Calculated properties

According to r²SCAN+rVV10, neutral antisite Cr on the Sc sublattice in ScIn2CrS6 (R3, #146) (40-atom cell) has a calculated largest spacing between adjacent energy levels near the Fermi level of 1.179 eV and a calculated energy separation between the highest filled and lowest empty states of 1.179 eV.
According to HISS, a neutral missing S atom in Sc4InS2 (Cmcm, #63) (28-atom cell) has an electronic density of states near the Fermi level (within about 0.4 eV) of 0.479 states/eV per atom.
At the r²SCAN+rVV10 level, Ti3FeRh2 (P4/mmm, #123) shows a volume of 13.9 A^3/atom.
According to HSE06 hybrid DFT, a (100)-oriented Cd2ZnTe3 surface (C2, #5) (6.7 Å film) has an avg. NN distance r_NN of 2.677 Å, a vertical distance between the film's topmost and bottommost nuclei of 4.957 Å and a minimum distance between any two atoms of 2.607 Å.
At the HISS level, a (110)-oriented Ba3Zn4Ge2 surface (C2/m, #12) (12.4 Å film) shows a WF of 3.13 eV.
At the DFT (PBEsol) level, LiLuNiGe (F-43m, #216) shows a directionally averaged hole effective mass (harmonic mean) of 0.297 m_0, a G_VRH of 60.86 GPa, a polycrystalline Young's modulus (Hill) of 153.1 GPa, a C11 of 172.1 GPa and a C12 of 72.15 GPa.
At the r²SCAN+D3(BJ)-ATM level, a (110)-oriented AgZn4 surface (I4/m, #87) (4.3 Å film) shows a surface formation energy of 1.25 J/m2.
According to DFT (PBEsol), B substituting for Zn in ZnWO4 (P2/c) (1 in 4) has a calculated energy separation between the highest filled and lowest empty states of 0.448 eV.
At the r2SCAN meta-GGA level, a Sb dopant on a Sn site in CaLaAuSn (F-43m, #216) (1 in 8) shows a lattice parameter along the a axis of 7.633 Å, an average distance from the impurity site to the 8 nearest atoms of 3.299 Å and a per-atom volume change ΔV/V_0 of -0.153 %.
At the HSEsol level, a (110)-oriented LiAlSe2 surface (I-42d, #122) (8.3 Å film) shows a calculated minimum direct band gap of 3.807 eV. When bulk LiAlSe2 (Pna21) is measured, the band gap is 3.6 eV (powder, optical band gap).
At the r2SCAN meta-GGA level, a Cd dopant on an Al site in CaGa3Al (I4mm, #107) (1 in 9) shows an energy of substitution of 0.18 eV.
At the HSE06 hybrid DFT level, a neutral interstitial O atom in NaCaLuH6 (P-6, #174) (54-atom cell) shows a calculated largest spacing between adjacent energy levels near the Fermi level of 4.269 eV and a calculated energy separation between the highest filled and lowest empty states of 4.269 eV.
At the r2SCAN meta-GGA level, a neutral missing Ag atom (5-fold site) in Ba2MgAg3Sn4 (P-4m2, #115) (30-atom cell, from the pure elements) shows a defect formation energy of 0.82 eV.
According to MACE-MPA-0 (machine-learned potential), In4GaPAs4 (Cm, #8) has a volume of 27.8 A^3/atom.
According to HISS, a (10-10)-oriented Ti3Cu4Ge2 surface (P-62m, #189) (5.3 Å film) has a WF of 3.68 eV.
According to DFT (PBEsol), substitutional Si in ferrite (Fe) (1 in 32) has an energy of substitution of -1.43 eV.
At the HSE06 hybrid DFT level, Sb substituting for Te (next to 2 Cd and 2 Mg) in MgCd2STe2 (Cm) (1 in 12) (remark: doubtful: it includes the strain energy of another functional's geometry) shows an energy of substitution of 2.44 eV.
At the r2SCAN meta-GGA level, In2GaAl2BAs6 (Cm, #8) shows an average electron effective mass of 0.09 m_0.
At the DFT (PBEsol) level, a neutral Pt-on-Sn antisite in La2Pt3Sn (P63/mmc) (36-atom cell) shows an electronic density of states near the Fermi level (within about 0.4 eV) of 0.727 states/eV per atom.
According to DFT-LDA, a (110)-oriented rock salt TmAs surface (6.1 Å film) has a spin polarization ratio near the Fermi energy of -89.74 % and a largest atomic spin magnetic moment of 1.465 μB.
At the HSE06 hybrid DFT level, a (100)-oriented Hf2TaNbGe2 surface (Immm, #71) (7.6 Å film) shows an electronic density of states near the Fermi level (within about 0.2 eV) of 0.812 states/eV per atom.
According to HSE06 hybrid DFT, W4AlSe8 (F-43m, #216) has an electronic density of states near the Fermi level (within about 0.4 eV) of 0.547 states/eV per atom.
According to HISS+SOC, the (110) surface of Ba2SrCa (P4mm) (10.1 Å film) (remark: doubtful: it includes the strain energy of another functional's geometry) has a surface formation energy of 0.36 J/m2.
According to HISS, a (010)-oriented Y2FeIrGa4 surface (Amm2, #38) (8.4 Å film) (remark: not the ground state) has a magnetization M of 0.38 μB/atom.
At the r²SCAN+D4 level, a neutral missing Li atom (site 3 of 3) in Li3LaAt6 (C2, #5) (30-atom cell, from the pure elements) (remark: doubtful: it includes the strain energy of another functional's geometry) shows a defect formation energy of 3.10 eV.
At the r2SCAN meta-GGA level, the (001) surface of EuMoO4 (I41/a) (11.5 Å film) shows a largest atomic spin magnetic moment of 6.695 μB.
According to DFT (PBEsol), Ti6CuTe2 (P-62m) has a compression modulus of 128 GPa.
At the DFT (PBEsol) level, neutral antisite Bi on the In sublattice (site 3 of 3) in AuInBi (P3m1, #156) (36-atom cell, from the pure elements) shows a defect formation energy of 0.39 eV.
According to r2SCAN meta-GGA, P substituting for Te (site 1 of 3) in Mg2CdTe3 (Cc) (1 in 18) has an energy of substitution of 2.15 eV.
According to r2SCAN meta-GGA, Sc8Te9Se3 (Pm) has a ΔH_f of -1.43 eV per atom.
At the HSE06 hybrid DFT level, a Sn dopant on a Ti site (site 2 of 2) in La4Ti3O12 (R-3, #148) (1 in 6) shows a calculated largest spacing between adjacent energy levels near the Fermi level of 4.684 eV and a calculated energy separation between the highest filled and lowest empty states of 4.684 eV. Measurements on La4Ti3O12 (R-3) find an optical gap of 3.9 eV (at an unstated temperature, from a diffuse-reflectance Tauc plot, on a powder).
According to vdW-DF-C09, a Ti dopant on a Sc site in ScOF (Fddd, #70) (1 in 8) has a total spin magnetic moment of the cell of 1 μB and a largest atomic spin magnetic moment of 0.846 μB.